At the PBE level, WC-type niobium mononitride in #187 (external pressure of 5 GPa) shows a mean atomic volume of 11 A^3/atom. Experiment gives NbN (P-6m2) at ambient pressure a volume of 10.44 Å³/atom (diffraction).
At the PBE0 level, tausonite (STO) shows a calculated lowest direct band-gap energy E_dir of 4.349 eV. When it is measured, the smallest direct gap is 3.75 eV (cubic perovskite).
According to PBEsol, Ti2TaNb2N5 in #12 (+2% equibiaxial strain in (010)) has a first-shell Ti bond distance (max.) of 2.217 Å and a strain perpendicular to the (010) plane of -1.427 %.
According to vdW-DF, La3FeAl2O9 in #123 (remark: doubtful: it includes the strain energy of another functional's geometry) has an E_f of -3.1 eV/atom.
At the PBEsol level, In7P5As2 in #160 (+2.4% [0001] uniaxial strain, lateral dimensions fixed) shows an E_strain of 5.301 meV atom⁻¹ and a σ (uniaxial, tension positive) of 2.704 GPa.
According to LDA, Mg5Se4Te in #119 (remark: without LO-TO splitting) has a highest Γ-point phonon frequency of 333 cm-1.
At the PET-OMAD-S (machine-learned potential) level, Y2ScGaN4 in #99 (lattice parameters set to Y2ScInN4 values) shows a lowest zone-centre optic mode frequency (negative when imaginary) of -219.4 cm-1.
According to WC, rocksalt germanium carbide (+3% equibiaxial strain in (001)) has a density of states N(E) averaged over approximately E_F ± 0.2 eV of 0.446 states/eV per atom and an average v_F of 6.863 10⁵ m/s.
At the PBE level, TaSiC2 in P63mc shows a density of states N(E) averaged over approximately E_F ± 0.2 eV of 0.343 states/eV per atom.
At the PBEsol level, YSc2InN4 in #119 (-3% [001] uniaxial strain, lateral dimensions fixed) shows a calculated lowest direct band-gap energy E_dir of 0.540 eV.
According to r2SCAN, Sr2CuO3 (distrontium cuprate) in #71 (uniaxial [010] strain of +0.75%) has a calculated bandgap of 0.0 eV. Experimentally, unstrained Sr2CuO3 (single-chain cuprate, Immm) has a band gap of 1.5 eV.
According to PBEsol, CsAg2In2As3 in #115 (-0.75% equibiaxial strain in (001)) has an a of 4.381 Å, a unit-cell edge length c of 10.80 Å, a density of 6.432 g cm⁻³, a mean distance to the closest neighbouring atom of 2.784 Å, a shortest In–X distance (X in the first shell) of 2.729 Å and a first-shell In bond distance (max.) of 3.109 Å.